First-principles data

| compound | space group | case | functional | remark | result | lab value |
|---|---|---|---|---|---|---|
| SrPdCuAsSb | P4/nmm, No. 129 | - | MACE-MPA-0 (machine-learned potential) | - | lowest zone-center optical phonon frequency (negative if imaginary) 37.26 cm⁻¹ | - |
| V2AlC | R-3m | - | PET-OMat-S (machine-learned potential) | - | formation energy per atom -0.48 eV per atom | V2AlC (P63/mmc): formation enthalpy = -188.3 kJ/mol (298 K, from measured equilibrium temperature) |
| ScMnPb | Pnma | - | PET-OMat-S (machine-learned potential) | - | Voigt–Reuss–Hill shear modulus 28.04 GPa; E_Hill 72.97 GPa; ν_VRH 0.301; longitudinal wave velocity of the polycrystalline aggregate 3.533 km/s; transverse sound velocity v_t of the polycrystalline aggregate 1.884 km/s; Θ_D (elastic) 225.3 K | - |
| CaPdRuGe₂ | I-4m2, No. 119 | - | MACE-MPA-0 (machine-learned potential) | - | lowest zone-center optical phonon frequency (negative if imaginary) 107.6 cm⁻¹ | - |
| Ti₂Nb₂CrN₅ | R-3m, No. 166 | R-3m order with 43% unlike pairs | HSE06 | - | largest local spin magnetic moment μ_spin 2.481 μB | - |
| InGaAl₄Sb₄P₂ | Cm, No. 8 | - | HSE06 | - | calculated electronic band gap 0.78 eV | - |
| BaPbAsCl | Pmm2 | - | LDA | doubtful | Fermi velocity averaged over the Fermi surface 3.928 10⁵ m/s | - |
| Ga₂InPAs₂ | P3m1, No. 156 | - | r²SCAN | - | theoretical density 5.073 g/cm3; average distance from each atom to its closest neighbor 2.448 Å; a 4.059 Å; unit-cell parameter c 19.96 Å; ⟨d_NN⟩ (In site, 4-fold coordination) 2.562 Å | - |
| Ta₄Al₂CN | P312, No. 149 | - | PET-OMat-S (machine-learned potential) | - | formation energy per atom -0.62 eV per atom | - |
| SiCl₃ | R-3, No. 148 | +1.5% shear strain between [1-100] and [11-20] | HSE06+D3 | doubtful: the k-points may have missed a band edge, or a crossing of bands | calculated minimum direct band gap 6.591 eV | - |
| Sc₄RhAu₂Ga | R-3m, No. 166 | - | r²SCAN | - | average volume per atom 18.6 Å^3/atom | - |
| Ba₃P₂O₂Te₆ | P-3m1, No. 164 | - | PBEsol | - | formation energy per atom -1.19 eV per atom | - |
| MgSc₂ZrO | P4/mmm, No. 123 | - | r²SCAN | - | electronic density of states near the Fermi level (within about 0.2 eV) 0.624 states/eV per atom | - |
| Cu₂HgSiS₂Te₂ | Fmm2, No. 42 | - | HSE06 | - | calculated electronic band gap 0.81 eV | - |
| Au₄AgSn | C2/m, No. 12 | - | PET-MAD-S 1.6 (machine-learned potential) | - | bulk modulus K 100 GPa | - |
| HfZr2Pt4Bi4 | Fmm2 | - | PBEsol | - | average volume per atom 24.1 Å^3/atom | - |
| V₂TiTa₂C₅ | R3m, No. 160 | - | PBEsol | - | formation energy per atom -0.65 eV per atom | - |
| GdSn | Pm-3m, No. 221 | - | HSE06 | - | formation energy per atom -0.57 eV per atom | - |
| LaAuGa2Al4 | P4/mmm | - | MACE-MPA-0 (machine-learned potential) | - | bulk modulus K 89 GPa | - |
| NpAl₃ | Pm-3m, No. 221 | +4.5% uniaxial strain along [110] | PBEsol | not the ground state; without LO-TO splitting | highest-frequency Γ mode without LO–TO splitting 278 cm⁻¹ | - |
| Ni₆Cu₅Al | Immm, No. 71 | -1% uniaxial strain along [010] | EV93 | - | electronic density of states near the Fermi level (within about 0.4 eV) 1.111 states/eV per atom | - |
| Mn₄NiAl₅ | P4/mmm, No. 123 | - | TASK | - | net magnetic moment μ 1.26 μ_B/atom | Ni0.2Mn0.8Al (alloy, Pm-3m): saturation moment per atom = 0.62 μB (4 K, vibrating sample magnetometry) |
| Mo2GaSi | P63/mmc | - | r²SCAN | - | formation energy per atom 0.08 eV per atom | - |
| TiPtS₄ | P2/m, No. 10 | at 1.5 GPa | r2SCAN+rVV10 | - | calculated electronic band gap 0.51 eV | - |